Calculated properties

We ran GGA-PBEsol on MgMnSi (P4/nmm) and found that its B_0 is 103 GPa.
We ran r²SCAN on UAsTe (P4/nmm) ((001)-plane biaxial strain: +4.5%) and found that its net magnetization is 0.86 μB/atom. Experimentally, unstrained UAsTe (I4/mmm) has a saturation moment per atom of 0.43 μB (magnetization).
We ran WC on In2Se (P-3m1) (remark: doubtful: it includes the strain energy of another functional's geometry) and found that its enthalpy of formation is -0.33 eV atom⁻¹.
When HgB4O7 (Cmcm) is calculated with SevenNet-0 (machine-learned potential), the enthalpy of formation is -2.03 eV atom⁻¹.
When Zn2PtGe (P63/mmc) ((0001)-plane biaxial strain: +1.5%) is calculated with PET-OMat-S (machine-learned potential), the energy relative to the unstrained structure is 5.510 meV atom⁻¹ and the average in-plane stress (tensile positive) is 3.438 GPa.
We ran GGA-PBEsol on Ti5Co4Al (P4/mmm) (-1% biaxial strain in the (110) plane) and found that its maximum spin magnetic moment on a single atom is 0.570 μB and its average in-plane stress (tensile positive) is -2.334 GPa.
We ran DFT-LDA on Co3SiGe2 (P-3m1) and found that its mean density of states in a window of roughly ±0.2 eV centred on E_F is 0.987 states/eV per atom, its spin polarization ratio near the Fermi energy is -44.76 % and its maximum spin magnetic moment on a single atom is 0.413 μB.
When Nb3V (Cmcm) is calculated with PET-OMat-S (machine-learned potential), the enthalpy of formation is 0.05 eV atom⁻¹.
When CoRhMnHf (F-43m) is calculated with GGA-PBEsol, the volume per atom is 14.2 Å³ per atom.
We ran PET-OMAD-S (machine-learned potential) on Cu4Ti3SiGe (P-6) and found that its volume per atom is 13.5 Å³ per atom.
We ran r²SCAN on TlY2CsTe4 (P-6m2) ((0001)-plane biaxial strain: -1.2%) and found that its volume per atom is 36.8 Å³ per atom.
When BaKSb (F-43m) is calculated with r²SCAN, the theoretical energy band gap is 1.59 eV.
We ran GGA-PBEsol on Pt5W (Amm2) and found that its volume per atom is 15.1 Å³ per atom.
When Fe3Ta2Ti (P4/mmm) is calculated with mBEEF (remark: doubtful), the volume per atom is 13.7 Å³ per atom.
We ran HSE on Sr3Al2O6 (I4/mmm) and found that its electron band mass is 0.58 m0.
We ran GGA-PBEsol on RhZrHf4 (P4/mmm) and found that its B_0 is 125 GPa.
We ran r²SCAN on PbLaAlS4 (P21/m) and found that its volume per atom is 24.5 Å³ per atom.
When TiMn2Pt (P4/mmm) (spins parallel) is calculated with MS-PBEl (remark: doubtful), the volume per atom is 14.5 Å³ per atom.
We ran r2SCAN+D3(BJ)-ATM on C5H4F2OS2 (C2/c) (remark: doubtful) and found that its electron band mass is 2.25 m0.
We ran MACE-MPA-0 (machine-learned potential) on Al2SiSe (R-3m) and found that its elastic stiffness coefficient c44 is 41.81 GPa, its Poisson's ratio (Hill) is 0.315, its speed of sound (longitudinal, polycrystalline) is 5.713 km s⁻¹, its polycrystalline shear wave velocity is 2.972 km s⁻¹ and its elastic Debye temperature θ_D is 377.9 K.
We ran HSE on InTaP2O8 (C2/m) and found that its theoretical energy band gap is 3.82 eV.
When BiCd2AcO6 (R3) (biaxially strained by -3.6% in the (0001) plane, cell otherwise fixed) is calculated with r²SCAN, the electron band mass is 0.30 m0.
When In2AgCu2Co3 (R3m) is calculated with PBEsol+DMFT, the maximum PM-phase persistent d-shell moment is 0.846 μB, the largest unscreened (instantaneous) d-shell local moment is 1.579 μB and the quasiparticle mass enhancement 1/Z is 2.618.
We ran r²SCAN on Pt4ZrHfLi2La2 (C222) and found that its B_0 is 101 GPa.